Simulation summary

## AlAsInP in Pmm2, #25, (100) facet, thickness t = 10.2 Å
DFT-LDA results
calculated band gap: 0.92 eV

## SrZn₃ in R-3m, #166, (11-20) facet, thickness t = 6.5 Å
HSE06 hybrid DFT results
calculated band gap: 0.00 eV

## Al₆Ta₂W₃ in Amm2, #38
MS-PBEl results
calculated band gap: 0.00 eV

## half-Heusler CoGeNb, (110) facet, thickness t = 14.0 Å
HISS results
calculated band gap: 0.51 eV

## Al₃Ni₄Zn in P4/mmm, #123, (110) facet, thickness t = 10.1 Å
HSE12 results
calculated band gap: 0.00 eV

## AgAuTe in C2/m, #12, (001) facet, thickness t = 5.6 Å
HSE06 hybrid DFT results
remark: doubtful
calculated band gap: 0.51 eV

## MgNi₄Sc₅ in P4/mmm, #123
DFT (PBEsol) results
calculated band gap: 0.00 eV

## As₂HfNi, (100)-cut slab, ~10 Å thick, indexed on the ordered crystal's axes, outermost As replaced by Bi
HSEsol results
calculated band gap: 0.00 eV

## NbScSi in P4/nmm, #129, (100) facet, thickness t = 9.6 Å
optB86b-vdW results
calculated band gap: 0.00 eV

## Na₃P₂SbSr₃ in P-62m, #189
r2SCAN meta-GGA results
calculated band gap: 1.37 eV

## Al₃As₃InSb in Cm, #8, (010) facet, thickness t = 4.2 Å
HSE06 hybrid DFT results
calculated band gap: 2.36 eV

## Dy2Pd2Cd in P4/mbm
HSE06 hybrid DFT results
calculated band gap: 0.00 eV

## PbSe₂Sn in P4/nmm, #129, (100) facet, thickness t = 8.7 Å
rev-vdW-DF2 results
calculated band gap: 0.68 eV

## Al₄GeRh in I4₁/amd, #141, (110) facet, thickness t = 4.2 Å
PBEsol+DMFT results
calculated band gap: 0.00 eV

## AsBrClPSr₄ in P2/m, #10
RS-DDH results
calculated band gap: 2.41 eV

## Ta4WC5 in C2/m
vdW-DF3-opt2 results
calculated band gap: 0.00 eV

## GaInSeTe in P6₃mc, #186, two-dimensional (2D) nanosheet, 1-layer slab
MS1 results
calculated band gap: 1.93 eV

## PtAg2Cu3 in R3m, (11-20) surface, 6.8 Å film
HSE06 hybrid DFT results
calculated band gap: 0.00 eV

## C₃Sc₂W₂ in C2/m, #12, (001) facet, thickness t = 10.3 Å
DFT-LDA results
calculated band gap: 0.00 eV

## Ti4WRu3 in P4/mmm, (110) surface, 10.8 Å film
SG4 results
calculated band gap: 0.00 eV

## PtSe₂ in R-3m, #166, two-dimensional (2D) nanosheet, 2 ML
HSE06+D3 results
calculated band gap: 1.44 eV
experiment: PtSe2 (1T bilayer, P-3m1): band gap = 0.62 eV (few layers, film, 2 layers, scanning tunneling spectroscopy)

## Ge₂WZr₂ in P4/mbm, #127, (100) facet, thickness t = 10.2 Å
DFT (PBEsol) results
calculated band gap: 0.00 eV

## Pd2Bi2TeSe in P21
optB88-vdW results
calculated band gap: 0.00 eV

## Cd₂PbSe₄Zn in Cm, #8
r2SCAN meta-GGA results
calculated band gap: 0.58 eV